{"compound": "Li2TaNbO6", "space_group": "R3", "system": "+1% uniaxial strain along [0001]", "method": "DFT-PBE", "a-axis length [Å]": 5.175, "unit-cell edge length c [Å]": 14.10, "crystallographic density D_x [g/cm³]": 5.845, "mean nearest-neighbour (NN) spacing [Å]": 1.939, "distance from oxygen to the closest atom in its first coordination shell [Å]": 1.899, "longest O–X distance (X = first-shell neighbor) [Å]": 2.312}
{"compound": "Au3InBi", "space_group": "P2/m", "system": "-3% biaxial strain in the (001) plane", "method": "DFT-PBEsol", "a-axis length [Å]": 5.837, "b-axis lattice constant [Å]": 4.619, "unit-cell edge length c [Å]": 8.189, "crystallographic density D_x [g/cm³]": 13.76, "mean nearest-neighbour (NN) spacing [Å]": 2.799, "distance from gold to the closest atom in its first coordination shell [Å]": 2.738}
{"compound": "InAl3O6", "space_group": "R3", "system": "-1.2% biaxial strain in the (0001) plane", "method": "DFT-PBEsol", "a-axis length [Å]": 4.905, "unit-cell edge length c [Å]": 13.43, "crystallographic density D_x [g/cm³]": 5.197, "mean nearest-neighbour (NN) spacing [Å]": 1.886, "distance from indium to the closest atom in its first coordination shell [Å]": 2.054, "longest In–X distance (X = first-shell neighbor) [Å]": 2.271}
{"compound": "H2MnO2", "system": "free-standing 2D crystal", "method": "DFT-PBEsol", "a-axis length [Å]": 3.286, "vertical distance between the top and bottom atoms [Å]": 4.060, "distance from manganese to the closest atom in its first coordination shell [Å]": 2.172, "longest Mn–X distance (X = first-shell neighbor) [Å]": 2.172}
{"compound": "IrCu", "space_group": "C2/m", "method": "DFT-PBEsol", "a-axis length [Å]": 11.50, "b-axis lattice constant [Å]": 4.279, "unit-cell edge length c [Å]": 6.602, "crystallographic density D_x [g/cm³]": 15.72, "mean nearest-neighbour (NN) spacing [Å]": 2.443, "conventional-cell β [deg]": 123.7}
{"compound": "AgIn", "space_group": "Pm", "system": "-0.8% biaxial strain in the (001) plane", "method": "DFT-r2SCAN", "a-axis length [Å]": 5.430, "b-axis lattice constant [Å]": 4.659, "unit-cell edge length c [Å]": 8.472, "crystallographic density D_x [g/cm³]": 8.874, "mean nearest-neighbour (NN) spacing [Å]": 2.873, "distance from indium to the closest atom in its first coordination shell [Å]": 2.855}
{"compound": "Co2Cu", "space_group": "P-3m1", "system": "+1.5% biaxial strain in the (0001) plane", "method": "DFT-PBEsol", "a-axis length [Å]": 2.502, "unit-cell edge length c [Å]": 6.056, "crystallographic density D_x [g/cm³]": 9.179, "mean nearest-neighbour (NN) spacing [Å]": 2.424, "distance from cobalt to the closest atom in its first coordination shell [Å]": 2.385, "longest Co–X distance (X = first-shell neighbor) [Å]": 2.532}
{"compound": "zinc sulphide", "space_group": "P6_3mc", "system": "+1% biaxial strain in the (0001) plane", "method": "DFT-PBEsol", "a-axis length [Å]": 3.827, "unit-cell edge length c [Å]": 49.17, "crystallographic density D_x [g/cm³]": 4.152, "mean nearest-neighbour (NN) spacing [Å]": 2.324, "distance from sulfur to the closest atom in its first coordination shell [Å]": 2.322, "longest S–X distance (X = first-shell neighbor) [Å]": 2.334, "experiment": "unstrained ZnS (16-layer polytype, P63mc): a = 3.82, c = 50.08 Å (diffraction); unstrained ZnS (wurtzite 2H, P63mc): density 4.09 g/cm³ (X-ray density)"}
{"compound": "Sc2GaAlO6", "space_group": "P-6m2", "system": "at 8 GPa", "method": "DFT (LDA)", "a-axis length [Å]": 3.191, "unit-cell edge length c [Å]": 11.35, "crystallographic density D_x [g/cm³]": 4.690, "mean nearest-neighbour (NN) spacing [Å]": 1.898, "distance from oxygen to the closest atom in its first coordination shell [Å]": 1.818, "longest O–X distance (X = first-shell neighbor) [Å]": 2.083}
{"compound": "Ca3RuCrO6", "space_group": "C2/c", "method": "PBE+U", "a-axis length [Å]": 9.031, "b-axis lattice constant [Å]": 9.385, "unit-cell edge length c [Å]": 6.488, "conventional-cell β [deg]": 91.80}
{"compound": "ScBi2FeO6", "space_group": "R3", "system": "+0.5% biaxial strain in the (0001) plane", "method": "DFT-PBE", "a-axis length [Å]": 5.744, "unit-cell edge length c [Å]": 14.36, "crystallographic density D_x [g/cm³]": 7.464, "mean nearest-neighbour (NN) spacing [Å]": 2.073, "distance from iron to the closest atom in its first coordination shell [Å]": 1.983, "longest Fe–X distance (X = first-shell neighbor) [Å]": 2.208}
{"compound": "alpha-CsCrCl3", "space_group": "P63/mmc", "system": "spins alternating (0001) planes", "method": "DFT-PBE", "a-axis length [Å]": 7.430, "unit-cell edge length c [Å]": 6.095, "crystallographic density D_x [g/cm³]": 3.319, "mean nearest-neighbour (NN) spacing [Å]": 2.747, "experiment": "CsCrCl3 (hexagonal, CsNiCl3 type, P63/mmc): a = 7.249, c = 6.228 Å"}
{"compound": "BaSnP2O8", "space_group": "C2/m", "method": "DFT-PBE", "a-axis length [Å]": 8.366, "b-axis lattice constant [Å]": 5.304, "unit-cell edge length c [Å]": 7.994, "crystallographic density D_x [g/cm³]": 4.185, "mean nearest-neighbour (NN) spacing [Å]": 1.691, "conventional-cell β [deg]": 93.94, "experiment": "a = 8.214, b = 5.246, c = 7.894 Å (single crystal, single-crystal X-ray diffraction, on the paper's own axes), density 4.369 g/cm³ (single crystal, 298 K, X-ray density, single-crystal X-ray diffraction)"}
{"compound": "Ba2AuInCl8", "space_group": "P4mm", "method": "PBE+D3(BJ)", "a-axis length [Å]": 5.012, "unit-cell edge length c [Å]": 13.85, "crystallographic density D_x [g/cm³]": 4.153, "mean nearest-neighbour (NN) spacing [Å]": 2.719, "distance from barium to the closest atom in its first coordination shell [Å]": 2.964, "longest Ba–X distance (X = first-shell neighbor) [Å]": 3.559}
{"compound": "Cs2AgSbCl6 double perovskite", "space_group": "Fm-3m", "method": "DFT-PBEsol", "a-axis length [Å]": 10.57, "crystallographic density D_x [g/cm³]": 3.987, "mean nearest-neighbour (NN) spacing [Å]": 2.859, "distance from antimony to the closest atom in its first coordination shell [Å]": 2.639, "longest Sb–X distance (X = first-shell neighbor) [Å]": 2.639, "experiment": "a = 10.664 Å (single crystal, 213 K, single-crystal X-ray diffraction)"}
{"compound": "Ca2BiTaO6", "space_group": "I4/m", "method": "DFT-PBE", "a-axis length [Å]": 5.834, "unit-cell edge length c [Å]": 8.475, "crystallographic density D_x [g/cm³]": 6.518, "mean nearest-neighbour (NN) spacing [Å]": 2.126, "distance from oxygen to the closest atom in its first coordination shell [Å]": 1.977, "longest O–X distance (X = first-shell neighbor) [Å]": 2.009}
{"compound": "TiNbFe4", "space_group": "P3m1", "method": "DFT-PBE", "a-axis length [Å]": 4.776, "unit-cell edge length c [Å]": 7.841}
{"compound": "Sc3AlB", "space_group": "Pm-3m", "system": "at 6 GPa", "method": "DFT-r2SCAN", "a-axis length [Å]": 4.552, "crystallographic density D_x [g/cm³]": 3.039, "mean nearest-neighbour (NN) spacing [Å]": 2.465, "average nearest-neighbor distance at the 12-coordinate Al site [Å]": 3.219}
{"compound": "ScBiSb2Te6", "system": "free-standing 2D crystal", "method": "DFT-PBEsol", "a-axis length [Å]": 4.214, "b-axis lattice constant [Å]": 7.366, "mean nearest-neighbour (NN) spacing [Å]": 2.940, "vertical distance between the top and bottom atoms [Å]": 7.313, "distance from bismuth to the closest atom in its first coordination shell [Å]": 2.956, "longest Bi–X distance (X = first-shell neighbor) [Å]": 3.287}
{"compound": "DyMn6In6", "space_group": "Immm", "method": "DFT-PBE", "a-axis length [Å]": 5.468, "b-axis lattice constant [Å]": 9.415, "unit-cell edge length c [Å]": 9.445}
{"compound": "In3GaN4", "space_group": "Pm", "system": "-2% biaxial strain in the (001) plane", "method": "DFT-PBE", "a-axis length [Å]": 5.549, "b-axis lattice constant [Å]": 3.416, "unit-cell edge length c [Å]": 6.168, "crystallographic density D_x [g/cm³]": 6.680, "mean nearest-neighbour (NN) spacing [Å]": 2.062, "distance from gallium to the closest atom in its first coordination shell [Å]": 1.952}
{"compound": "GdNi4Ga4Al4", "space_group": "I4/mmm", "method": "PBE+U", "a-axis length [Å]": 8.638, "unit-cell edge length c [Å]": 5.072}
{"compound": "β-tin nitride", "system": "+1.5% uniaxial strain along [0001]", "method": "DFT-PBE", "a-axis length [Å]": 8.902, "unit-cell edge length c [Å]": 3.524, "crystallographic density D_x [g/cm³]": 5.659, "mean nearest-neighbour (NN) spacing [Å]": 2.056, "distance from tin to the closest atom in its first coordination shell [Å]": 2.047, "longest Sn–X distance (X = first-shell neighbor) [Å]": 2.078, "experiment": "unstrained Sn3N4 (γ, spinel, Fd-3m): density 7.42 g/cm³"}
{"compound": "Li3V2FeO6", "space_group": "P-1", "method": "PBE+U", "a-axis length [Å]": 2.984, "b-axis lattice constant [Å]": 5.989, "unit-cell edge length c [Å]": 6.666}
{"compound": "BaCu3Ga4", "space_group": "P4/mmm", "method": "DFT-PBE", "a-axis length [Å]": 4.333, "unit-cell edge length c [Å]": 8.256, "crystallographic density D_x [g/cm³]": 6.501, "mean nearest-neighbour (NN) spacing [Å]": 2.669, "distance from gallium to the closest atom in its first coordination shell [Å]": 2.569, "longest Ga–X distance (X = first-shell neighbor) [Å]": 3.064}
{"compound": "Ba2HfZrO6", "space_group": "P4/mmm", "system": "-0.8% biaxial strain in the (110) plane", "method": "DFT-PBEsol", "a-axis length [Å]": 4.159, "unit-cell edge length c [Å]": 8.263, "crystallographic density D_x [g/cm³]": 7.441, "mean nearest-neighbour (NN) spacing [Å]": 2.240, "distance from barium to the closest atom in its first coordination shell [Å]": 2.921, "longest Ba–X distance (X = first-shell neighbor) [Å]": 2.960}
{"compound": "Ca2In2O5", "space_group": "Ima2", "system": "-0.5% biaxial strain in the (001) plane", "method": "DFT-PBE", "a-axis length [Å]": 15.15, "b-axis lattice constant [Å]": 5.903, "unit-cell edge length c [Å]": 5.844, "crystallographic density D_x [g/cm³]": 4.953, "mean nearest-neighbour (NN) spacing [Å]": 2.141, "distance from indium to the closest atom in its first coordination shell [Å]": 2.050}
{"compound": "TiNbRu4IrAl3", "space_group": "Amm2", "system": "-2.25% biaxial strain in the (100) plane", "method": "DFT-r2SCAN", "a-axis length [Å]": 3.138, "b-axis lattice constant [Å]": 4.220, "unit-cell edge length c [Å]": 20.86, "crystallographic density D_x [g/cm³]": 9.838, "mean nearest-neighbour (NN) spacing [Å]": 2.548, "distance from titanium to the closest atom in its first coordination shell [Å]": 2.488}
{"compound": "TaNbO4", "space_group": "Pmmm", "method": "DFT-r2SCAN", "a-axis length [Å]": 2.882, "b-axis lattice constant [Å]": 7.002, "unit-cell edge length c [Å]": 7.008, "crystallographic density D_x [g/cm³]": 7.935, "mean nearest-neighbour (NN) spacing [Å]": 2.005, "distance from niobium to the closest atom in its first coordination shell [Å]": 1.998}
{"compound": "In2AsSb", "space_group": "P-4m2", "system": "+3% biaxial strain in the (001) plane", "method": "DFT-PBEsol", "a-axis length [Å]": 4.599, "unit-cell edge length c [Å]": 6.077, "crystallographic density D_x [g/cm³]": 5.507, "mean nearest-neighbour (NN) spacing [Å]": 2.729, "distance from antimony to the closest atom in its first coordination shell [Å]": 2.815, "longest Sb–X distance (X = first-shell neighbor) [Å]": 2.815}
{"compound": "Cd3In2SnO8", "space_group": "Cm", "system": "+0.8% biaxial strain in the (010) plane", "method": "DFT-PBEsol", "a-axis length [Å]": 18.54, "b-axis lattice constant [Å]": 3.448, "unit-cell edge length c [Å]": 6.333, "crystallographic density D_x [g/cm³]": 6.720, "mean nearest-neighbour (NN) spacing [Å]": 2.114, "distance from cadmium to the closest atom in its first coordination shell [Å]": 2.143}
{"compound": "Ba3B2As4", "space_group": "P2_12_12_1", "system": "+2% biaxial strain in the (010) plane", "method": "DFT-PBEsol", "a-axis length [Å]": 4.862, "b-axis lattice constant [Å]": 13.28, "unit-cell edge length c [Å]": 17.23, "crystallographic density D_x [g/cm³]": 4.378, "mean nearest-neighbour (NN) spacing [Å]": 2.307, "distance from arsenic to the closest atom in its first coordination shell [Å]": 1.860}